Calculated properties

[r2SCAN+rVV10] Sc5AsSe5 in C2/m, (101) facet: surface energy = 0.72 J/m²
[r2SCAN+U] GeV2O6 in P42/mnm, temperature: 300 (remark: without scattering by spins): lattice thermal conductivity in its best direction at 300 K by the Boltzmann equation in r2SCAN+U = 13.73 W/(m K), mean lattice thermal conductivity with one isotope of each element at 300 K by the Boltzmann equation in r2SCAN+U = 12.32 W/(m K), lattice thermal conductivity along a at 300 K by the Boltzmann equation in r2SCAN+U = 11.35 W/(m K), lattice thermal conductivity along b at 300 K by the Boltzmann equation in r2SCAN+U = 11.35 W/(m K), lattice thermal conductivity along c at 300 K by the Boltzmann equation in r2SCAN+U = 13.73 W/(m K)
[DFT-r2SCAN] YHf5N6 in C2/m: shear modulus = 166 GPa, Young's modulus = 410 GPa
[DFT-r2SCAN] Li4Ta3TeO12 in P1: density = 6.96 g/cm³, energy above competing phases = 55 meV/atom, cohesive energy = 5.85 eV/atom, states at Fermi level = 0.13 per eV per atom
[r2SCANh] Mg2Zr3O8 in P6_3mc: volume = 12.5 Å³ per atom
[G0W0 from PBEsol] antiperovskite Mn3InN in Pm-3m: lifetime of electrons at 2 eV by G0W0 from PBEsol = 2.2 fs, inelastic mean free path of electrons at 2 eV by G0W0 from PBEsol = 0.5 nm, inelastic mean free path of electrons at 5 eV by G0W0 from PBEsol = 0.6 nm, lifetime of holes at 2 eV by G0W0 from PBEsol = 2.7 fs, inelastic mean free path of holes at 2 eV by G0W0 from PBEsol = 0.5 nm, ratio of majority to minority electrons' paths at 2 eV by G0W0 from PBEsol = 1.6
[r2SCAN+rVV10] SrPdIn6 in P4/mmm: net moment = 0.00 μB per atom
[G0W0 with spin-orbit coupling] GeNb2O6 in C2/c: calculated band gap = 3.41 eV
[Boltzmann equation in r2SCAN] Cu2MnSiS4 in Pmn2_1: share of the lattice thermal conductivity that is tunnelling between modes at 300 K by the Boltzmann equation in r2SCAN = 3.58 %, mean width of the phonons, as a share of their frequency, at 300 K by the Boltzmann equation in r2SCAN = 2.60 %
[AMSET without the carriers' screening of phonons (r2SCAN's bands fitted to HSE06's, without spin-orbit coupling)] Sn2SiTe6 in C2/c, temperature: 600, bands: hse06, carriers: holes, doping: 19: rate at which polar phonons scatter holes in the pure crystal at 600 K = 190.6 per ps, conductivity with 10¹⁹ holes per cm³ at 600 K by AMSET = 5 S/cm, Seebeck coefficient with 10¹⁹ holes per cm³ at 600 K by AMSET = 506 μV/K
[r2SCAN+rVV10] Cu2ZnSiSe2S2 in C2: lowest optical vibration at Γ = 71 cm⁻¹, highest vibration at Γ, with the longitudinal shift = 508 cm⁻¹, largest principal static permittivity = 10.0
[HSE06+D3] wolframite InNbO4: volume = 11.8 Å³ per atom [measured: volume = 11.96 Å³/atom (diffraction)]
[r2SCAN, harmonic] BiSc3(BO3)4 in R32: lowest optical phonon at Γ (negative if imaginary) by r2SCAN = -63 cm⁻¹, highest phonon at Γ without the LO shift by r2SCAN = 1271 cm⁻¹, lowest phonon among the waves that double the cell (negative if imaginary) by r2SCAN = 48 cm⁻¹, most imaginary phonon (negative, or 0 if there is none) by r2SCAN = -63 cm⁻¹, top of the phonon spectrum by r2SCAN = 1402 cm⁻¹
[DFT-r2SCAN] Sc11Ru4 in Fm-3m: net moment = 0.00 μB per atom
[DFT-r2SCAN] Pd8CuSb2 in Immm: energy of formation = -0.33 eV per atom
[DFT-r2SCAN] Th5CSb3 in P6_3/mcm, (21-30) facet: surface energy = 1.06 J/m²